DFT (PBEsol) run on ScBa2Cu3O7 (space group Pmmm), at 4 GPa finished: length of lattice vector a = 3.696 Å, unit-cell parameter b = 3.795 Å, unit-cell parameter c = 11.23 Å, density = 6.557 g/cm³, mean NN distance = 2.028 Å, minimum first-shell distance around Cu = 1.852 Å
DFT (PBEsol) run on monoclinic GeSi2N4 (space group Cc, monoclinic), ε_biax = -3% in the (001) plane finished: theoretical E_gap = 3.37 eV
PBE0 run on rhombohedral Sc3GaO6 (space group R3, rhombohedral) finished: theoretical E_gap = 6.82 eV
DFT (PBEsol) run on CdSnP2 (space group R3m), -0.75% uniaxial strain along [0001] finished: theoretical E_gap = 0.00 eV [measured: unstrained CdSnP2 (I-42d): band gap 1.17 eV]
vdW-DF-cx run on 2H-MoTe2 (space group P63/mmc, hexagonal) finished: electron band mass = 0.48 mₑ
DFT (LDA) run on orthorhombic Hf4Ta3 (space group Imm2, orthorhombic) finished: length of lattice vector a = 2.872 Å, unit-cell parameter b = 4.644 Å, unit-cell parameter c = 20.15 Å, density = 15.53 g/cm³, mean NN distance = 2.818 Å, minimum first-shell distance around Hf = 2.797 Å
DFT (PBEsol) run on tetragonal Bi2Pd finished: density = 12.05 g/cm³, mean NN distance = 2.954 Å, length of lattice vector a = 3.364 Å, unit-cell parameter c = 12.77 Å, mean distance between the bismuth site and the 14 closest atoms = 3.455 Å [measured: density 11.87 g/cm³ (β, X-ray density), a = 3.369, c = 12.98 Å (tetragonal beta phase, single crystal, X-ray diffraction)]
PBEsol+D3 run on monoclinic ordered Mg0.5Zn0.5Cl2 (space group P2/m, monoclinic) finished: theoretical E_gap = 4.63 eV
revPBE run on CaLaTa2O6 (space group Fm-3m) finished: E_f = -2.59 eV per atom
DFT (r2SCAN) run on orthorhombic PbSi3C2Ge2 (space group Cmm2, orthorhombic) finished: length of lattice vector a = 6.348 Å, unit-cell parameter b = 7.906 Å, unit-cell parameter c = 5.372 Å, density = 5.676 g/cm³, mean NN distance = 2.106 Å, minimum first-shell distance around Pb = 2.498 Å
LDA (VWN) run on Pb3SiSe (space group P3m1) finished: density of states within about 0.2 eV of the Fermi energy = 0.367 states/eV per atom
DFT (PBE) run on orthorhombic ZrTi2N3 (space group Immm, orthorhombic) finished: density of states within about 0.2 eV of the Fermi energy = 0.427 states/eV per atom
DFT (PBEsol) run on Na2PtH6 (space group Fm-3m), +3% biaxial strain in the (001) plane, other dimensions held finished: static dielectric constant = 7.9
DFT (PBE) run on Sc3InAlN5 (space group Imm2), -1.5% biaxial strain in the (001) plane finished: length of lattice vector a = 3.119 Å, unit-cell parameter b = 4.454 Å, unit-cell parameter c = 15.88 Å, density = 5.217 g/cm³, mean NN distance = 2.169 Å, minimum first-shell distance around In = 2.233 Å
DFT (r2SCAN) run on trigonal Ta2VC3 (space group P-3m1, trigonal) finished: atomic volume = 10.5 Å3/atom
DFT (r2SCAN) run on monoclinic Ti2ZrMoC4 (space group C2/m, monoclinic), ε_biax = -0.5% in the (001) plane finished: density of states within about 0.2 eV of the Fermi energy = 0.326 states/eV per atom, E_strained − E_unstrained = 1.083 meV/atom, average of the two in-plane principal stresses (tension taken as positive) = -3.071 GPa